First-principles data

Q: What does revPBE0 give for Cs2Ga2BiAsO in #8?
A: The computed band gap is 1.58 eV.

Task: estimate the SevenNet-0 (machine-learned potential) result for NbNi4Ga in #12 (-1% (010) biaxial strain).
Answer: minimum optical phonon frequency ω_min at the Γ point (imaginary modes negative) 105.9 1/cm

Q: What does DFT (LDA) give for Cs2NaInBr2Cl4 in #139 (remark: doubtful: the cell and its end members may not have kept one structure)?
A: The ΔE_mix vs. Fm-3m Cs2NaInCl6 and Fm-3m Cs2NaInBr6 is 6.775 meV per atom.

Q: What does DFT-r2SCAN give for EuMg2Ag in Cmcm?
A: The bulk elastic modulus is 38 GPa.

Q: What does DFT-PBEsol give for MnSn4 in #229?
A: The minimum optical phonon frequency ω_min at the Γ point (imaginary modes negative) is -27.28 1/cm.

Task: estimate the DFT-HSE06 result for rock-salt PbSe in #225 (P = 4 GPa).
Answer: computed minimum direct band gap 0.507 eV
Experimentally, PbSe (rocksalt, Fm-3m) at ambient pressure has a smallest direct gap of 0.29 eV (300 K).

Q: What does DFT-r2SCAN give for w-BN in #186 (+1.2% uniaxial deformation along [1-100])?
A: The mean lateral strain ε_lat is -0.107 %.

Task: estimate the SevenNet-0 (machine-learned potential) result for Ca4AuCu in I422 (-1% biaxial strain in the (001) plane) (remark: without LO-TO splitting).
Answer: top zone-centre optical mode 164 1/cm

Task: estimate the DFT-PBEsol result for TiFeCoAl in F-43m.
Answer: cell volume per atom 11.8 Å^3/atom

Task: estimate the DFT-HSE06 result for GaAs in #136.
Answer: cell volume per atom 24.2 Å^3/atom
Experiment gives GaAs (F-43m) a volume of 22.59 Å³/atom (diffraction).

Q: What does PBEsol+DMFT give for MnRhBi in #216?
A: The max. long-lived d moment (PM state) is 3.903 μB and the instantaneous d-shell moment (maximum over sites) is 4.003 μB.

Q: What does DFT-PBEsol give for CsH in #194?
A: The minimum optical phonon frequency ω_min at the Γ point (imaginary modes negative) is 45.89 1/cm, the direction-averaged optical dielectric constant is 3.385, the static refractive index n(0) averaged over directions is 1.840 and the Δn (n_e − n_o) is 0.047.
Experimentally, CsH (Fm-3m) has a refractive index of 1.28 (at 589 nm).

Q: What does TASK give for Ga3Al3P4As2 in #25 (remark: doubtful)?
A: The effective mass of electrons is 0.39 m_0.

Task: estimate the TASK result for RbLaSeTe in R3m.
Answer: effective mass of electrons 0.86 m_0

Q: What does LAK give for 3C-Ag (+3% (111) biaxial strain)?
A: The computed band gap is 0.00 eV.
Experiment gives unstrained Ag (Fm-3m) a band gap of 0 eV (a metal, no gap).

Q: What does HSE06+BSE give for CsLiPbF6 in #149?
A: The exciton binding energy (lowest direct state) is 3.264 eV and the E_X (lowest bright state) is 2.945 eV.

Task: estimate the vdW-DF-C09 result for LuAl in Pm-3m.
Answer: density of states N(E) averaged over approximately E_F ± 0.2 eV 0.393 states/eV per atom, ⟨v_F⟩ 6.459 10⁵ m/s, G_H 39.86 GPa, aggregate Young's modulus Y (VRH) 101.4 GPa, elastic tensor component C11 90.65 GPa and elastic tensor component C12 65.73 GPa

Task: estimate the DFT-r2SCAN result for Cs2K2Mg4Bi3Sb in #107.
Answer: formation enthalpy -0.65 eV per atom

Q: What does DFT-r2SCAN give for Ta5Ru in #12?
A: The cell volume per atom is 17.1 Å^3/atom.

Task: estimate the MS-B86bl result for CdZn2Se2S in #9.
Answer: hole eff. mass (directional harmonic avg.) 0.286 m_0

Q: What does SOGGA11 give for MgCd3Zr4Zn4 in I4mm?
A: The formation enthalpy is -0.12 eV per atom.

Task: estimate the DFT-PBEsol result for CaIr2As2 in #139.
Answer: formation enthalpy -0.55 eV per atom

Task: estimate the r²SCAN-L result for NaAlSe2 in #15 (+0.8% (001) biaxial strain).
Answer: mean in-plane stress (negative in compression) 0.096 GPa

Q: What does DFT-HSE06 give for ZnCdO4 in P21/c?
A: The mean interatomic distance between zinc and its 6 nearest neighbouring atoms is 2.146 angstrom and the mean interatomic distance between cadmium and its 6 nearest neighbouring atoms is 2.283 angstrom.

Q: What does DFT-PBEsol give for SrAgZn in #129?
A: The minimum optical phonon frequency ω_min at the Γ point (imaginary modes negative) is 56.00 1/cm.

Task: estimate the PET-OMAD-S (machine-learned potential) result for Hg3Zn5S5Se3 in #156 (+1.2% (0001) biaxial strain) (remark: without LO-TO splitting).
Answer: top zone-centre optical mode 319 1/cm

Task: estimate the BLYP result for Na2LiTaO4 in #8.
Answer: formation enthalpy -2.49 eV per atom

Q: What does r²SCAN0 give for InAlSb2 in #156 (-2.25% (0001) biaxial strain, out-of-plane dimension fixed)?
A: The computed minimum direct band gap is 2.139 eV.

Q: What does DFT-HSE06 give for Al2PAs in P3m1?
A: The minimum optical phonon frequency ω_min at the Γ point (imaginary modes negative) is 50.62 1/cm.

Task: estimate the DFT-HSE06 result for AgSnGaF6 in P312.
Answer: computed band gap 4.19 eV

Task: estimate the DFT-r2SCAN result for CaScCu2Al2 in #164.
Answer: 300 K lattice-scattering resistivity in the basal plane 16.83 μΩ-cm, phonon contribution to the c-axis resistivity at 300 K 24.76 μΩ-cm, electron-phonon coupling constant λ 0.294 and electronic MFP λ_e (T = 300 K) 9.171 nm

Q: What does rSCAN give for As4SeS3Cl4 in Cm (remark: doubtful: it includes the strain energy of another functional's geometry)?
A: The formation enthalpy is -0.41 eV per atom.